A freestanding sheet of Al2MgS4 was studied in DFT (PBEsol), where its conduction band minimum below the vacuum level equals 3.35 eV.

Within DFT-LDA, InSbSeTe2 in R3m, rhombohedral (under uniaxial strain of -1.5% in the [1-100] direction) is found to have an average volume per atom of 28.2 Å^3/atom.

NbP in I41md, tetragonal was studied in r2SCAN meta-GGA, where its average volume per atom equals 15.9 Å^3/atom.

ordered BaHf0.5Zr0.5O3 in P4/mmm, tetragonal (under uniaxial strain of +0.75% in the [001] direction) was studied in DFT (PBE), where its average volume per atom equals 15.1 Å^3/atom.

Within DFT (PBEsol), Fe2LaCeSi2 in P4mm, tetragonal is found to have an average volume per atom of 18.4 Å^3/atom.

Ti2LaKO6 in P4/mmm, tetragonal was studied in r2SCAN meta-GGA, where its density ρ equals 5.133 g/cc, its ⟨dNN⟩ equals 2.101 Å, its a-axis lattice constant equals 3.906 Å, its unit-cell parameter c equals 7.839 Å and its average of the 12 shortest interatomic distances from the K site equals 2.841 Å.

Within DFT (PBE), RuNi6Al in P4/mmm (+0.8% uniaxial strain along [110]) is found to have an a-axis lattice constant of 5.075 Å, a unit-cell parameter c of 3.602 Å, a density ρ of 8.596 g/cc, a ⟨dNN⟩ of 2.534 Å, a minimum first-shell coordination distance d_min of Ni of 2.533 Å and a largest Ni–ligand distance in the first coordination shell of 2.554 Å.

VLiCsO3 in Cmcm, orthorhombic was studied in r2SCAN meta-GGA, where its maximum site-projected spin moment equals 1.030 Bohr magnetons.

VTiO4 in I-4m2, tetragonal (initialized as orthorhombic Pmn2_1) was studied in DFT (PBE) (remark: doubtful: it includes the strain energy of another functional's geometry), where its energy relative to the P-421m phase equals 7.55 meV atom⁻¹.

Within PET-OMat-S (machine-learned potential), Gd2O3 in P-4m2, tetragonal is found to have a bulk elastic modulus of 103 GPa. Measurements on Gd2O3 (C-type cubic, Ia-3) find a bulk modulus of 188 GPa (B0' fixed at 4).

VOCl in P2/c was studied in HSE06 hybrid DFT, where its magnetic moment per atom equals 0.00 Bohr magnetons per atom.

Within WC, TaSiC2 in P63mc, hexagonal is found to have a calculated band gap Eg of 0.00 eV.

TiBaS2H2 in Pmm2, orthorhombic was studied in DFT (PBE), where its density ρ equals 4.506 g/cc, its ⟨dNN⟩ equals 2.189 Å, its a-axis lattice constant equals 3.609 Å, its b lattice parameter equals 3.680 Å, its unit-cell parameter c equals 6.974 Å and its d_avg (S site to first-shell neighbours) equals 2.690 Å.

Within MACE-MPA-0 (machine-learned potential), B2AsSb in P-4m2, tetragonal is found to have an average volume per atom of 16.0 Å^3/atom.

Within DFT (PBEsol), Sr2NbTiO6 in P4/mmm (-0.5% biaxial strain in the (001) plane) is found to have an a-axis lattice constant of 5.563 Å, a unit-cell parameter c of 3.981 Å, a density ρ of 5.554 g/cc, a ⟨dNN⟩ of 2.130 Å, a minimum first-shell coordination distance d_min of Nb of 1.979 Å and a largest Nb–ligand distance in the first coordination shell of 1.990 Å.

Tl2ZnZrS4 in C2/m (+3% biaxial strain in the (001) plane) was studied in PET-MAD-S 1.6 (machine-learned potential), where its E_strain equals 6.205 meV atom⁻¹ and its half-trace of the in-plane stress tensor (compression negative) equals 1.382 GPa.

TaYO4 in P-4m2, tetragonal was studied in DFT-LDA (remark: doubtful: it includes the strain energy of another functional's geometry), where its ΔHf equals -3.58 eV atom⁻¹. As measured, TaYO4 (M' monoclinic, P2/c) has a formation enthalpy of -2067 kJ/mol (powder, 298 K, oxide melt solution calorimetry with literature oxide enthalpies).

ordered CsCl0.5I0.5 in R-3m, rhombohedral was studied in DFT (PBEsol), where its me* equals 0.35 m0.

Within GW (G0W0@PBE), ScYLa2O6 in Amm2, orthorhombic is found to have a calculated band gap Eg of 4.85 eV.

Zr3N in R-3c was studied in DFT (PBEsol), where its average volume per atom equals 17.7 Å^3/atom.

ordered Sc0.5In0.5N in P4/mmm, tetragonal was studied in WC, where its calculated band gap Eg equals 0.46 eV.

Ru4MoNb3 in Pmmm, orthorhombic (20 GPa) was studied in DFT-LDA, where its calculated band gap Eg equals 0.00 eV.

Within HSE06@PBE, Be3CdTe4 in P-43m, cubic is found to have a calculated band gap Eg of 2.52 eV.

PbYPS in P4/mmm, tetragonal ((001) biaxial strain, ε = -1.2%) was studied in AM05 (remark: doubtful), where its average DOS within approximately ±0.2 eV of the Fermi level equals 0.050 states/eV per atom.

ScBN2 in P3m1, trigonal was studied in SevenNet-l3i5 (machine-learned potential), where its average volume per atom equals 10.1 Å^3/atom.

Within DFT (PBEsol), AlGaO3 in R3c, rhombohedral ((0001) biaxial strain, ε = +1.2%) is found to have an a-axis lattice constant of 4.949 Å, a unit-cell parameter c of 13.10 Å, a density ρ of 5.187 g/cc, a ⟨dNN⟩ of 1.899 Å, a minimum first-shell coordination distance d_min of O of 1.891 Å and a largest O–ligand distance in the first coordination shell of 2.106 Å.

GaBeCo2 in Fm-3m, cubic was studied in MS2, where its mean Fermi speed equals 6.349 10⁵ m/s.

Within DFT (PBEsol), a freestanding sheet of GeSe (biaxial strain ε∥ = -1%) is found to have a lowest zone-centre optic mode frequency (negative when imaginary) of 70.71 1/cm.

Within DFT (PBEsol), Hf2Ti3N5 in C2/m (-0.8% biaxial strain in the (001) plane) is found to have an a-axis lattice constant of 10.07 Å, a b lattice parameter of 3.048 Å, a unit-cell parameter c of 7.539 Å, a density ρ of 9.392 g/cc, a ⟨dNN⟩ of 2.122 Å and a minimum first-shell coordination distance d_min of Ti of 2.098 Å.

Within HSE06 hybrid DFT, BN in Fmm2, orthorhombic (under uniaxial strain of -2.4% in the [100] direction) (remark: doubtful: it includes the strain energy of another functional's geometry) is found to have an E_strain of 7.272 meV atom⁻¹.

Ti3MoSi4 in Pm (+3% uniaxial strain along [010]) was studied in DFT (PBE), where its average DOS within approximately ±0.2 eV of the Fermi level equals 0.703 states/eV per atom, its E_strain equals 6.535 meV atom⁻¹ and its axial stress under uniaxial loading (tensile positive) equals 4.367 GPa.

Within PET-OMAD-S (machine-learned potential), ordered Ga0.5Al0.5As in Pmc21, orthorhombic is found to have an average volume per atom of 22.8 Å^3/atom.